Computed values

In the lab, ZrGeTe4 (Cmc21) shows a volume of 29.04 Å³/atom (150 K, diffraction). We ran PBE+D3(BJ) on ZrGeTe4 in Cmc21 and found that its volume is 28 Å3/atom. We ran GGA-PBEsol on Al6VGaO12 in R3 and found that its mixing enthalpy with respect to R-3 Al3GaO6 and R-3 Al3VO6 is 23.40 meV per atom. We ran PBE0+D4 on carbon incorporated on the nitrogen sublattice in a sheet of BN (site fraction 1/16) and found that its theoretical maximum gap around the Fermi energy is 3.092 eV, its theoretical highest occupied to lowest unoccupied eigenvalue gap is 2.776 eV, its net spin magnetic moment per cell is 1 μB and its highest spin magnetic moment among all atomic sites is 0.239 μB. When barite-type KO4Cl(001) (3.6-Å-thick slab) is calculated with GGA-PBEsol, the mean nearest-neighbour distance is 1.681 Å, the film thickness t from the outermost nuclear positions is 2.593 Å and the shortest nearest-neighbor distance is 1.457 Å. We ran GGA-PBE on iron incorporated on the nickel sublattice (next to 1 Ge, 6 Ni and 6 Si) in Ni4GeSi3 in R3 (site fraction 1/16) (remark: doubtful: the average over energy may be far from the value at the Fermi level itself, and can even change the other way) and found that its electronic DOS in a window of about ±0.4 eV centered on the Fermi energy is 0.416 states/eV per atom. When NiAg2Cu2Al5(010) in Cm (4.1-Å-thick slab) is calculated with GGA-PBE, the work function Φ is 4.4 eV. We ran r2SCAN meta-GGA on In5Al2P6As in Imm2 and found that its theoretical maximum gap around the Fermi energy is 1.323 eV and its theoretical highest occupied to lowest unoccupied eigenvalue gap is 1.323 eV. When neutral yttrium on the lanthanum site in LaYAl2O6 in R32 (40-atom cell, chemical potentials of the pure elements) is calculated with DFT-LDA (remark: doubtful: it includes the strain energy of another functional's geometry), the ΔE_f is -0.1 eV. We ran GGA-PBEsol on Al substituting for Si (site 1 of 4) in Si4CGe3 in R3m (6.25% Al) and found that its electronic DOS in a window of about ±0.4 eV centered on the Fermi energy is 0.144 states/eV per atom. When the (010) surface of sinoite (Si2N2O) (8.3-Å-thick slab) is calculated with DFT-LDA, the EA is 3.6 eV. We ran optB88-vdW on a sheet of ScSbSTe2 in R3m (3 layers) and found that its electronic DOS in a window of about ±0.2 eV centered on the Fermi energy is 0.184 states/eV per atom. When Cd3HgSeTe3 in R3m is calculated with PET-MAD-S 1.6 (machine-learned potential), the elastic modulus C44 is 10.39 GPa. When an isolated sheet of LuTaS2Se2 in Pm (2-layer stack) is calculated with PBE+D3(BJ), the work function Φ is 5.7 eV. We ran DFT-LDA on an isolated sheet of Bi2Sb4Te9 in C2/m (1 monolayer) and found that its E_vac − E_VBM is 5.3 eV. We ran DFT-LDA on Mo2Co2Ni(110) in I4/mmm (5.5-Å-thick slab) and found that its electronic DOS in a window of about ±0.2 eV centered on the Fermi energy is 1.508 states/eV per atom, its spin polarization near E_F is -47.17 % and its highest spin magnetic moment among all atomic sites is 1.243 μB. When Mg12As6BiP in R-3m is calculated with PET-OMAD-S (machine-learned potential), the elastic modulus C44 is 30.27 GPa and the highest zone-center phonon frequency of the computed cell is 345.4 1/cm. When zinc incorporated on the indium sublattice in Al3InN4 in P-43m (site fraction 1/4) is calculated with GGA-PBE, the lattice constant a is 4.534 Å, the ⟨d_NN⟩ (dopant site, 4-fold coordination) is 2.036 Å and the volumetric strain based on volume per atom is -1.572 %. We ran GGA-PBEsol on LuNiBi in I-4m2 (ε_biaxial = -1%, strain plane (001)) and found that its lattice constant a is 4.413 Å and its c is 6.347 Å. We ran GGA-PBEsol on ZrSiSe(101) in P4/nmm (13.2-Å-thick slab) and found that its γ_surf is 1.6 J m-2. We ran r2SCAN meta-GGA on a neutral As vacancy (site 1 of 3) in Al5PSbAs3 in P1 (30-atom cell) (remark: doubtful: the moment doesn't fit the electron count, so bands are partly filled on this k-mesh) and found that its net spin magnetic moment per cell is 0.833 μB and its highest spin magnetic moment among all atomic sites is 0.042 μB. When a neutral vacancy on the gold sublattice in Au2InGa2 in P63/mmc (calculated in a cell of 30 atoms) is calculated with r²SCAN+D4, the electronic DOS in a window of about ±0.4 eV centered on the Fermi energy is 0.343 states/eV per atom. When SnO (P4/nmm) is measured, the ionisation energy is 4.65 eV (film, p-type, measured in air, photoelectron spectroscopy in air). We ran vdW-DF on an isolated sheet of romarchite (SnO) (1 monolayer) and found that its E_vac − E_VBM is 5.1 eV. We ran GGA-PBEsol on Hf2Ti2AuZn in Cm and found that its density is 11.16 g/cc, its mean nearest-neighbour distance is 2.787 Å, its lattice constant a is 11.42 Å, its b lattice parameter is 3.112 Å, its c is 6.212 Å and its cell angle beta (conventional cell) is 105.5 °. When ZrPtSi2 in Pmn21 is calculated with PW91, the electronic DOS in a window of about ±0.2 eV centered on the Fermi energy is 0.274 states/eV per atom.